Calculated properties

With r²SCAN, we obtain for ZrSiS [P4/nmm] (+1.6% biaxial strain in the (110) plane, other dimensions held) an E(ε) − E(0) of 8.230 meV per atom and an average of the two in-plane principal stresses (tension taken as positive) of 4.667 GPa.

As measured, Cd0.5Zn0.5Se (alloy, F-43m) has a band gap of 2.1 eV (experimental value quoted from Adachi's 2009 compilation). With PBE0, we obtain for ordered Cd₀.₅Zn₀.₅Se [P3m1, No. 156] a theoretical bandgap of 2.19 eV.

Calculations on PdAu₄Cu₃Sn₄ [C2/m, No. 12] with PET-OMat-S (machine-learned potential) (remark: without LO-TO splitting) yield an ω_max(Γ) of 183 cm^-1.

With PW91, we obtain for Bi5Sb3 [R3m] a formation energy from the elements of 0.00 eV/atom.

With GGA-PBEsol, we obtain for MgPbBi2 [P4/mmm] (+1.2% biaxial strain in the (001) plane) a theoretical bandgap of 0.00 eV.

With GGA-PBEsol, we obtain for a sheet of ZrTiS₂Se₂ (+1% in-plane uniaxial strain perpendicular to the shortest lattice vector) an E(ε) − E(0) of 0.784 meV per atom and a σ_2D (uniaxial, tensile positive) of 0.713 N/m.

With LDA (VWN), we obtain for TaNbS3Se [P3m1] (+1.6% biaxial strain in the (0001) plane, other dimensions held) a density of electronic states g(E) within roughly 0.2 eV on either side of the Fermi level of 0.864 states/eV per atom.

Calculations on CeLaFe₂Pb₂ [P4mm, No. 99] with PW91 (remark: doubtful) yield a magnetic moment per atom of 0.48 μB per atom.

Calculations on FePtAs [P6̄2m, No. 189] (-2.4% biaxial strain parallel to (0001)) with GGA-PBE yield a magnetic moment per atom of 0.88 μB per atom.

Calculations on MgPt [Pm3̄m, No. 221] with WC (remark: doubtful: it includes the strain energy of another functional's geometry) yield a relative energy vs. the P213 polymorph of -126.0 meV per atom.

With GGA-PBEsol, we obtain for K₂AuYCl₆ [Fm3̄m, No. 225] a volume per atom of 28.9 A^3/atom.

Calculations on hexagonal delafossite ScCuO₂ with GGA-PBEsol (remark: without LO-TO splitting) yield an ω_max(Γ) of 740 cm^-1.

Calculations on B1 rubidium bromide with PW91+SOC yield an electron effective mass m* of 0.38 mₑ.

Calculations on LiCa₃MgB₃N₆ [R3̄m, No. 166] (+1.2% biaxial strain parallel to (0001)) with r²SCAN yield an E(ε) − E(0) of 2.339 meV per atom and an average of the two in-plane principal stresses (tension taken as positive) of 2.559 GPa.

With PBE+D3(BJ), we obtain for Ga2SeS [P-3m1] a frequency of the lowest Γ-point optical mode (negative values denote imaginary frequencies) of 23.64 cm^-1.

With GGA-PBE, we obtain for lanthanum lutetium oxide [P3m1, No. 156] (uniaxially strained by -0.75% along [112̄0]) an E(ε) − E(0) of -0.067 meV per atom and a stress along the uniaxial loading direction (positive for tension) of 0.089 GPa.

Calculations on magnesium carbonate [Pnma, No. 62] with SCAN yield an electron effective mass m* of 1.84 mₑ.

With PET-OMat-S (machine-learned potential), we obtain for In₂Ga₂AsSb₃ [Pmm2, No. 25] a frequency of the lowest Γ-point optical mode (negative values denote imaginary frequencies) of 36.90 cm^-1.

Calculations on a sheet of HfSnS₄ (uniaxial Δa/a_0 = +1.5%, with a the shortest lattice vector) with LDA yield an E_vac − E_CBM of 6.45 eV.

Calculations on AuGaS₂ [P6̄m2, No. 187] with PBE+D3(BJ) (remark: doubtful) yield a volume per atom of 23.1 A^3/atom.

With PET-MAD-S 1.6 (machine-learned potential), we obtain for Pb5HgS3Te3 [P3m1] a volume per atom of 38.7 A^3/atom.

Calculations on ordered W₀.₅Mo₀.₅O₂ [P6̄m2, No. 187] with PBE+D3(BJ) yield a formation energy from the elements of -1.90 eV/atom.

Calculations on TaWAs₂ [Pmm2, No. 25] (-2.4% biaxial strain parallel to (100)) with PET-OMat-S (machine-learned potential) (remark: without LO-TO splitting) yield an ω_max(Γ) of 275 cm^-1.

Calculations on WSSe [P3m1, No. 156] with MACE-MPA-0+D3(BJ) (machine-learned potential) yield a volume per atom of 19.2 A^3/atom.

With CHGNet 0.3.0 (machine-learned potential), we obtain for yttrium oxyselenide [P3̄m1, No. 164] a volume per atom of 17.8 A^3/atom.

When BN (P63mc) is measured, the bulk modulus is 400 GPa (wurtzite, 300 K). Calculations on wurtzite boron nitride with GGA-PBEsol yield a K_0 of 386 GPa.

Calculations on Al₂TaNbO₈ [Cm, No. 8] with GGA-PBEsol yield an electron effective mass m* of 1.51 mₑ.

Calculations on ZrPt₂Se₆ [P3̄m1, No. 164] (-2.4% biaxial strain parallel to (0001)) with GFN1-xTB (tight binding) (remark: doubtful: it relaxed to a cell whose proportions differ from the given one's by over 8%) yield a density of electronic states g(E) within roughly 0.2 eV on either side of the Fermi level of 0.721 states/eV per atom, an E(ε) − E(0) of 7.994 meV per atom and an average of the two in-plane principal stresses (tension taken as positive) of -2.713 GPa.

With GGA-PBEsol, we obtain for In₃P₂As [Cm, No. 8] a unit-cell parameter a of 18.30 Å, a cell length b of 4.210 Å, a lattice constant c of 8.423 Å, a mass density of 5.063 g/cc, a mean nearest-neighbour (NN) spacing of 2.560 Å and a β (conventional cell) of 103.3 degrees.

Calculations on HfZrO4 [Pc] (+1.5% biaxial strain in the (010) plane) with GGA-PBE yield a volume per atom of 11.7 A^3/atom.

Calculations on BaSrHfZrO₆ [F4̄3m, No. 216] with HSE06@PBE yield a theoretical bandgap of 5.29 eV.

Calculations on ScNbP₂Cl₂ [P6̄m2, No. 187] with WC yield a density of electronic states g(E) within roughly 0.2 eV on either side of the Fermi level of 0.574 states/eV per atom.